DFT results

crystal & space group & case & functional & remark & result & observed \\
\hline
Zr₃AlO & Cmcm & - & r²SCAN & - & unit-cell edge length a 3.390 Å; length of lattice vector b 11.43 Å; c lattice constant 8.902 Å; D_calc 6.098 g/cm3; mean nearest-neighbour distance 2.405 Å; average nearest-neighbor distance around Al (CN = 8) 2.866 Å & - \\
Nb₅Ga₂Sb & I4/mcm & neutral vacant Nb site (4-fold site), 32-atom cell, chemical potentials of the pure elements & HSE & doubtful: it includes the strain energy of another functional's geometry & formation enthalpy 3.31 eV & - \\
TiCu₂Al & Fm-3m & Re substitutional on Cu, 12.5% Re substitution & DFT-LDA & - & mean density of states in a window of roughly ±0.4 eV centred on EF 0.504 states/eV per atom & - \\
TiNbCAs(11-20) surface & P-3m1 & 8.1 Å slab & GGA-PBEsol & - & work function Φ 4.14 eV & - \\
MgPd2Au5 & Pbam & neutral Pd vacancy, 32-atom cell & r2SCAN+D3(BJ) & - & mean density of states in a window of roughly ±0.4 eV centred on EF 0.274 states/eV per atom & - \\
B2 CoFe & Pm-3m & Ti substitutional on Co, 1-in-16 replacement & GGA-PBEsol & doubtful & unit-cell edge length a 2.808 Å; mean dopant-site bond length (CN = 8) 2.459 Å; ΔV/V (per-atom volumes) 0.682 % & - \\
YbCdGe & P31m & Hg substitutional on Cd, 1-in-9 replacement & HSE & doubtful: it includes the strain energy of another functional's geometry & energy of substitution 0.11 eV & - \\
MnNb₂Ge & Ama2 & - & HSE & doubtful: a missing or small moment may come from starting with too little spin, or none & incompressibility 209 GPa & - \\
silver thioarsenate & Pmn2₁ & - & GGA-PBEsol & - & volume 21.7 Å^3/atom & volume = 22.33 Å³/atom (diffraction) \\
tolbachite (copper(II) chloride) & C2/m & free-standing 2D crystal, 3 ML & r2SCAN+D3(BJ) & - & largest on-site spin moment 0.551 Bohr magnetons & - \\
MoRu₃Al₂ & P4/mmm & - & PET-OMAD-S (machine-learned potential) & without LO-TO splitting & top zone-centre optical mode 366 1/cm & - \\
InGa4N2As3 & R3m & (11-20) surface, 3.7 Å film & GGA-PBEsol & - & E_vac − E_VBM 5.46 eV & - \\
Hf₂AsP & R3m & - & r2SCAN+SOC & - & mean density of states in a window of roughly ±0.2 eV centred on EF 0.124 states/eV per atom & - \\
WSiC₂(11-20) surface & R3m & 4.6 Å slab & r²SCAN & - & surface formation energy 2.06 J/m^2 & - \\
Sc₁₄HfTi & Amm2 & neutral Hf self-interstitial, 32-atom simulation cell & HISS & - & mean density of states in a window of roughly ±0.4 eV centred on EF 0.969 states/eV per atom & - \\
W₂Cr₄GeSi & P4/mmm & - & PBEsol+DMFT & - & maximum dynamically screened moment of a d shell in the paramagnetic state 0.586 Bohr magnetons; maximum short-time (τ = 0) d-shell moment 2.015 Bohr magnetons; quasiparticle mass renormalisation 1.549 & - \\
Ba₂HfS₂Se₂(001) surface & I4/mmm & 16.2 Å slab & sX-LDA & - & E_vac − E_VBM 5.20 eV & - \\
La5ZnPb3 & P63/mcm & - & DFT-LDA & - & mean density of states in a window of roughly ±0.4 eV centred on EF 1.175 states/eV per atom & - \\
NiTeO & P4/nmm & N substitutional on O, 12.5% N substitution & r²SCAN & - & mean density of states in a window of roughly ±0.4 eV centred on EF 0.622 states/eV per atom & - \\
BaCu(11-20) surface & R-3m & 6.6 Å slab & r2SCAN+SOC & doubtful: it includes the strain energy of another functional's geometry & surface formation energy 0.52 J/m^2 & - \\
MnFe₂Co₃(010) surface & Cmmm & 8.0 Å slab & HSE & doubtful: it includes the strain energy of another functional's geometry & surface formation energy 1.99 J/m^2 & - \\
Ga₄Al₃P₄As₃ & Imm2 & neutral As-on-Al antisite defect (site 1 of 3), 28-atom simulation cell & GGA-PBEsol & - & calculated HOMO-LUMO energy gap ΔEHL 0.000 eV & - \\
Zr₂Ni₂Sb(101) surface & P4/mbm & 9.6 Å slab & r²SCAN & - & surface formation energy 1.72 J/m^2 & - \\
Ni₄Zn(10-11) surface & R-3m & 4.3 Å slab & r²SCAN & - & mean nearest-neighbour distance 2.365 Å; distance between the top and bottom atomic planes of the slab 3.862 Å & - \\